First-principles data

In the lab, YOF (R-3m) shows a band gap of 7.2 eV (powder). With HSE06, we obtain for cubic yttrium oxyfluoride [F-43m] a calculated direct band gap of 7.56 eV.

With GGA-PBE, we obtain for LiAuI2 [I-42d] a calculated direct band gap of 1.48 eV.

Calculations on B5H9 [I4mm] with r2SCAN+rVV10 yield a calculated direct band gap of 6.16 eV.

Calculations on Ca4MgO5 [R-3m] with HSE06 yield a calculated direct band gap of 5.98 eV, a calculated density of 3.41 g/cm³ and a ΔE vs. competing phases of 58 meV/atom.

Calculations on ordered ZrI1.25Br0.75 [Pm] (NSP calculation) with HSEsol yield a calculated direct band gap of 0.78 eV and a calculated density of 5.60 g/cm³.

Experiment gives OsSbS (P21/c) a band gap of 1.2 eV (thermal gap, from data above 700 K, resistivity vs temperature). With HSE06, we obtain for OsSbS [P21/c] a calculated direct band gap of 2.04 eV.

In experiments on LaGaO3 (Pnma), the band gap is 4.4 eV. In experiments on LaGaO3 (perovskite, Pnma), the density is 7.208 g/cm³ (from unit-cell volume). With HSE06, we obtain for rhombohedral lanthanum gallate [R-3c] a calculated direct band gap of 5.62 eV, a calculated density of 7.26 g/cm³ and a ΔE vs. competing phases of 12 meV/atom.

In experiments on Cs2TiCl6 (Fm-3m), the density is 3.28 g/cm³ (298 K). Calculations on vacancy-ordered double perovskite cesium hexachlorotitanate with HSEsol yield a calculated direct band gap of 3.66 eV, a calculated density of 3.25 g/cm³ and a ΔE vs. competing phases of -67 meV/atom.